MgCdS$_2$ in Pna2$_1$, No. 33 by PET-OMAD-S (machine-learned potential) → volume 23.6 Å³/atom
Cs$_2$MgCdAs$_2$ in P$\bar{4}$m2, No. 115 by PBEsol → volume 30.3 Å³/atom
Cs$_2$AgNbS$_4$ in Fddd, No. 70 by PET-MAD-S 1.6+D3(BJ) (machine-learned potential) → volume 31.7 Å³/atom; vs expt.: volume = 32.21 Å³/atom (diffraction)
Zr$_6$CN$_4$O in C2, No. 5 by MACE-MPA-0 (machine-learned potential) → volume 12.4 Å³/atom